Simulation summary

According to PBE, Hf<sub>3</sub>N<sub>8</sub>Nb<sub>5</sub> (Fmm2) ((001)-plane biaxial strain: +3%) has a calculated band gap of 0.00 eV.

At the GFN1-xTB (tight binding) level, a two-dimensional structure of molybdenum(IV) selenide (biaxial in-plane strain ε = +2.25%) shows an electron effective mass of 0.57 m_e.

According to rev-vdW-DF2, MoSeTe (P-6m2) has a bulk modulus of 45 GPa.

At the PBEsol level, Ni6GaAl (P4/mmm) (-1% biaxial strain in the (001) plane) shows a lattice constant a of 3.488 Å, a lattice constant c of 7.142 Å, a density of 8.579 g/cm³, a mean distance to the nearest neighbour of 2.466 Å, a shortest distance from Al to its first shell of neighbours of 2.466 Å and a longest distance from Al to its first shell of neighbours of 2.492 Å.

At the PBE+D3(BJ) level, tsumoite (bismuth monotelluride) ((0001)-plane biaxial strain: -2%) shows a volume of 32.9 Å³/atom. Experimentally, unstrained BiTe (P-3m1) has a volume of 33.89 Å³/atom (diffraction).

According to rSCAN, CGeSiSn (Pmm2) (5 GPa) has a density of states within about 0.2 eV of the Fermi level of 0.241 states/eV per atom and a mean Fermi velocity of 8.995 10⁵ m/s.

According to PBE, Co<sub>2</sub>FeGa<sub>2</sub> (Pmma) has a lattice constant a of 4.876 Å, a lattice constant b of 3.935 Å and a lattice constant c of 6.880 Å.

According to r2SCAN, KMgNbO<sub>6</sub>W (F-43m) has a density of states within about 0.2 eV of the Fermi level of 0.261 states/eV per atom.